At the AM05 level, tetragonal CoNiCu in I4mm shows a net magnetic moment of 0.7 μB/atom.

According to DFT (LDA), rhombohedral V$_{3}$GaO$_{6}$ in R3 (with the lattice vectors of ScV$_{3}$O$_{6}$) has a net magnetic moment of 0.6 μB/atom.

According to DFT (r2SCAN), tetragonal FePtNi in I4mm ((110) plane strained biaxially by +1.6%) has a net magnetic moment of 1.4 μB/atom.

At the DFT (r2SCAN) level, MnIn in P6/mmm (-2% uniaxial strain along [11-20]) shows a net magnetic moment of 1.8 μB/atom.

At the TM level, monoclinic Au$_{2}$CrInO$_{4}$ in C2/m (remark: not the ground state) shows a net magnetic moment of 0.0 μB/atom.

According to DFT (r2SCAN), rhombohedral Ta$_{2}$VFe$_{3}$ in R-3m (remark: doubtful) has a net magnetic moment of 0.9 μB/atom.

At the PBEsol+SOC level, CsCl-type CoSi in Pm-3m shows a net magnetic moment of 0.3 μB/atom.

According to hybrid DFT (HSE06), triclinic manganese thiochromite in P-1 (remark: doubtful) has a net magnetic moment of 0.0 μB/atom. As measured, MnCr2S4 (spinel, Fd-3m) has a saturation moment per atom of 0.171 μB (1.5 K, extrapolated to zero field, magnetization).

At the optB88-vdW level, cubic MnCo in Pm-3m shows a net magnetic moment of 2.0 μB/atom.

At the AM05 level, CoCu4 in C2/m shows a net magnetic moment of 0.3 μB/atom.

According to rev-vdW-DF2, rhombohedral NaReCl$_{6}$ in R-3 has a net magnetic moment of 0.2 μB/atom.

According to WC, Cu3Au-type VPt$_{3}$ (remark: doubtful) has a net magnetic moment of 0.3 μB/atom. When VPt3 (Pm-3m) is measured, the saturation moment per atom is 0.025 μB (4.2 K, high-field magnetization to 150 kOe).

According to optB86b-vdW+U, rhombohedral CaNi$_{4}$O$_{8}$ in R-3m has a net magnetic moment of 0.2 μB/atom.

At the DFT (r2SCAN) level, rhombohedral Ca$_{2}$Co$_{3}$Au in R-3m (+2% biaxial (10-10) strain at constant perpendicular cell length) shows a net magnetic moment of 0.7 μB/atom.

At the DFT (PBEsol) level, Co2PdPt5 in I4/mmm (-1.2% uniaxial strain along [001]) shows a net magnetic moment of 0.7 μB/atom.

At the optB88-vdW level, ZrIr2Fe in P4/mmm shows a net magnetic moment of 0.4 μB/atom.